Computed values

We ran r2SCAN on Al2WO6 [Pbcn] and found that its atomic volume is 9 Å³/atom.
When Zr6Tl2N5 [R-3m] is calculated with r2SCAN, the atomic volume is 15 Å³/atom.
When ZnTm6Sb2 [P-62m] is calculated with PBEsol, the atomic volume is 25 Å³/atom.
We ran optB86b-vdW on ReCuAgCl6 [P2_1] and found that its atomic volume is 22 Å³/atom.
We ran r2SCAN on Ni4ThLa3 [P3m1] and found that its atomic volume is 26 Å³/atom.
We ran r2SCAN on W2ScAuN4 [P6_3/mmc] and found that its atomic volume is 11 Å³/atom.
We ran r2SCAN+rVV10 on MoNbBi3O8Cl4 [P2_1/m] and found that its atomic volume is 17 Å³/atom.
We ran r2SCAN+rVV10 on Zn3RaO4 [P2/c] and found that its atomic volume is 15 Å³/atom.
We ran r2SCAN+U on Mn2SiP4O14 [C2/c] and found that its atomic volume is 12 Å³/atom. When it is measured, the volume is 12.35 Å³/atom (diffraction).
When WTa2Bi2Cs2O12 [C2/m] is calculated with r2SCAN+rVV10, the atomic volume is 17 Å³/atom.
We ran r2SCAN on Nb5Ge3B [Pnma] and found that its atomic volume is 16 Å³/atom.
We ran r2SCAN+rVV10 on chalcopyrite-type LiPN2 and found that its atomic volume is 9 Å³/atom. In experiments on it, the volume is 9.31 Å³/atom (diffraction).
When Zr2CaC2O [P4/nmm] is calculated with r2SCAN, the atomic volume is 13 Å³/atom.
When CrTbSi [Pnma] is calculated with r2SCAN, the atomic volume is 20 Å³/atom.
We ran PBEsol on BeSc2As [Pmmn] and found that its atomic volume is 18 Å³/atom.
When Ag2V2O7 [C2/c] is calculated with r2SCAN+U, the atomic volume is 15 Å³/atom.
When SnIn4S8 [R3m] is calculated with r2SCAN+rVV10, the atomic volume is 23 Å³/atom.
We ran r2SCAN on BaAg2SiS4 [I-42m] and found that its atomic volume is 23 Å³/atom.
We ran r2SCANh on Ag3Mg2SbO6 [C2/m] and found that its atomic volume is 13 Å³/atom.
When Sn2MnNiO6 [R-3] is calculated with r2SCAN+U, the atomic volume is 12 Å³/atom.
When IrSc3 [Cmcm] is calculated with r2SCAN, the atomic volume is 21 Å³/atom.
When Ba6Mn5V2O42P11 [P1] is calculated with r2SCAN+U, the atomic volume is 13 Å³/atom.
When RbCaAu2As2 [P-3m1] is calculated with r2SCAN, the atomic volume is 26 Å³/atom.
When Re2WNiZn2O14 [P-31c] is calculated with r2SCAN+rVV10, the atomic volume is 12 Å³/atom.